formula; space group; system; functional; remark; E_vac − E_F [eV]; experiment
1T-tantalum disulfide; -; ultrathin sheet, 1L; r²SCAN+D3(BJ); -; 5.10; TaS2 (P-3m1): work function 5.2 eV
SnZrS2TeSe; -; ultrathin sheet; WC; doubtful; 5.53; -
PdNiGe2; P21/m; (010) surface, 3.5 Å film; GGA-PBE; -; 4.73; -
Nb; Im-3m; (111) surface, 5.6 Å film; r²SCAN; -; 3.58; work function 4.36 eV (bcc, single crystal, (111) face)
orthorhombic Pt2Mo; Immm, no. 71; (010) surface, thickness t = 7.9 Å; GGA-PBEsol; -; 4.99; -
orthorhombic Hf3P2; Pnma, no. 62; (010) surface, thickness t = 5.3 Å; GGA-PBEsol; -; 3.92; -
MoW2S6; -; bismuth-for-tungsten substitution (site 1 of 2) in a sheet, 16.7% Bi doping; r²SCAN; -; 5.56; -
monoclinic SnPdAg2; P21/m, no. 11; (010) surface, thickness t = 4.7 Å; GGA-PBEsol; -; 4.50; -
orthorhombic ZrHfSi4; Pmma, no. 51; (100) surface, thickness t = 5.5 Å; vdW-DF-C09; -; 4.22; -
Sn2CuAu; -; (10-10)-oriented film, thickness ≈ 7 Å; GGA-PBEsol; -; 4.27; -
rhombohedral CaSiGe; R3m, no. 160; (11-20) surface, thickness t = 7.8 Å; r²SCAN; -; 3.17; -
rhombohedral TiWC2; R-3m, no. 166; (11-20) surface, thickness t = 4.6 Å; GGA-PBE; -; 4.25; -
NbWSe4; -; sheet; GGA-PBEsol; -; 5.41; -
orthorhombic MoTi; Cmmm, no. 65; (010) surface, thickness t = 6.9 Å; revPBE; -; 4.08; -
Ag; -; (0001) film, about 14 Å thick, with Ni for the outermost Ag; GGA-PBE; -; 4.72; -
hexagonal titanium monoxide; P-6m2, no. 187; (11-20) surface, thickness t = 4.2 Å; LDA; -; 3.09; TiO (phase not stated): work function 4.7 eV (photoemission spectroscopy)